DFT results

compound; symmetry; system; measured; functional; remark; result
O₆PbSn₂Sr; Amm2; -; -; PBE; -; "a 4.194 Å; unit-cell edge length b 8.212 Å; lattice parameter c 8.131 Å; ρ_calc 7.449 g cm⁻³; mean nearest-neighbour (NN) spacing 2.178 Å; minimum first-shell distance around Sn 2.059 Å"
Pt₂Zn₃; P6₃/mmc; -; -; PBEsol; -; "ρ_calc 11.57 g cm⁻³; mean nearest-neighbour (NN) spacing 2.537 Å; a 3.950 Å; lattice parameter c 12.45 Å; avg. 1NN shell distance (Zn site) 2.771 Å"
Br₄Cd₃Cl₂; P1̄; -3.6% (100) biaxial strain, out-of-plane dimension fixed; -; r²SCAN; doubtful; hole effective mass m_h* harmonically averaged over directions 1.141 m0
pyrochlore lanthanum zirconate; -; ε_[001] = -0.8%, uniaxial; -; LDA; -; m_e* 0.87 m0
Pd2NiSi6; I4/mmm; -; -; r²SCAN; -; "ρ_calc 5.424 g cm⁻³; mean nearest-neighbour (NN) spacing 2.417 Å; a 3.872 Å; lattice parameter c 17.97 Å; average distance from the Pd site to its 8 nearest neighbors 2.497 Å"
MoN₂Ta; P3m1; -; -; PBEsol; -; average volume per atom 12.3 Å^3/atom
tricalcium tungstate; P2₁/c; -; volume 12.91 Å³/atom (diffraction); SevenNet-l3i5 (machine-learned potential); -; average volume per atom 13.4 Å^3/atom
TiTaSi4; F222; -2.4% uniaxial strain along [100], other dimensions held; -; MACE-MPA-0 (machine-learned potential); -; "total energy per atom referenced to zero strain 9.095 meV atom⁻¹; applied uniaxial stress (σ > 0 for tension) -8.623 GPa"
ZrVSi2; R-3m; on the lattice of ZrTaSi2; -; PBE; -; "mean nearest-neighbour (NN) spacing 2.582 Å; average distance from the V site to its 6 nearest neighbors 2.526 Å"
Au₇InO₄; C2/m; (100)-plane biaxial strain: +1%; -; TPSS; -; "total energy per atom referenced to zero strain 0.186 meV atom⁻¹; ⟨σ_∥⟩ (tension positive) 0.172 GPa"
Cd₂S₂SeZn; P3m1; ε_[112̄0] = +1.2%, uniaxial; -; PBE; -; wavenumber of the lowest-lying optical phonon at the Brillouin zone centre (negative if imaginary) 39.73 cm-1
SrCaF4; R-3m; -; -; PW91; -; "average high-frequency dielectric constant 2.271; isotropically averaged refractive index n(λ → ∞) 1.507; n_e − n_o 0.000"
Al₂GaIn₅N₈; Cm; (001)-plane biaxial strain: -2.4%; -; PBEsol; -; "hole effective mass m_h* harmonically averaged over directions 0.278 m0; total energy per atom referenced to zero strain 13.30 meV atom⁻¹; ⟨σ_∥⟩ (tension positive) -6.561 GPa"
HZO; Pc; +1% (010) biaxial strain, out-of-plane dimension fixed; -; HSE06@PBE; -; calculated min. direct gap 5.771 eV
YGa2; P6/mmm; -; -; PET-MAD-S 1.6 (machine-learned potential); -; "isotropic shear modulus μ (Hill approximation) 46.27 GPa; aggregate Young's modulus Y (VRH) 115.0 GPa; single-crystal elastic constant C11 165.2 GPa; single-crystal elastic constant C12 52.55 GPa; single-crystal elastic constant C13 49.61 GPa; single-crystal elastic constant C33 80.47 GPa"
Sn2GeSi2; R3m; -; -; LAK; -; density of states N(E) averaged over approximately E_F ± 0.2 eV 0.015 states/eV per atom
Er₃Ni₆Si₂; Im3̄m; -; -; PBE; -; average volume per atom 15.0 Å^3/atom
AlLuO₆Sc₂; R3; -; -; r²SCAN; -; average volume per atom 11.2 Å^3/atom
CoCrFe₂Ni₈; P4/mmm; -; -; MEAM (force field); -; average volume per atom 11.2 Å^3/atom
tantalum arsenide; I4₁md; (001)-plane biaxial strain: -0.75%; -; SevenNet-0+D3(BJ) (machine-learned potential); -; wavenumber of the lowest-lying optical phonon at the Brillouin zone centre (negative if imaginary) 84.50 cm-1
B₂NP; P6̄m2; at 4.5 gigapascals; -; r²SCAN+rVV10; -; hole effective mass m_h* harmonically averaged over directions 0.107 m0
cubic lithium antimonide; -; -; band gap 1.25 eV (β); GW (G0W0 from PBE); -; calculated energy gap 1.30 eV
alpha-lead orthovanadate; -; -; -; HSE06; -; calculated min. direct gap 4.053 eV
Mn₂Si₂Sm; I4/mmm; -3% (001) biaxial strain, out-of-plane dimension fixed; -; r²SCAN; -; "density of states N(E) averaged over approximately E_F ± 0.2 eV 1.320 states/eV per atom; near-E_F spin polarization 43.95 %; largest local magnetic moment (spin contribution) 5.298 μB"
CdO₂Zn; Pmc2₁; ε_[001] = +1%, uniaxial; -; LDA; -; average volume per atom 13.5 Å^3/atom
CSe₂Ti₂; I4/mmm; -; -; rev-vdW-DF2; -; average volume per atom 19.3 Å^3/atom
Cu₅NiSn₂; Pmm2; -; -; PET-OMat-S (machine-learned potential); -; heat of formation -0.03 eV/atom
Al₂Ga₅InP₈; Cm; -; -; PBE+D4; doubtful: it includes the strain energy of another functional's geometry; heat of formation -0.43 eV/atom
KLaO₆Ti₂; Fm3̄m; -; -; PBE; doubtful: it includes the strain energy of another functional's geometry; relative energy vs. Pmm2 ordering 53.70 meV atom⁻¹
BeBi3PS4; P-43m; -; -; LDA; -; average volume per atom 23.4 Å^3/atom
C₂N₂Nb₃Si; P6̄m2; -; -; MACE-MPA-0 (machine-learned potential); -; wavenumber of the lowest-lying optical phonon at the Brillouin zone centre (negative if imaginary) -302.4 cm-1
full-Heusler Co₂MnSi; -; lattice fixed to that of Co₂MnGa; unstrained Co2MnSi (full-Heusler, Fm-3m): band gap 0 eV (metallic, no gap); PBEsol; -; calculated energy gap 0.00 eV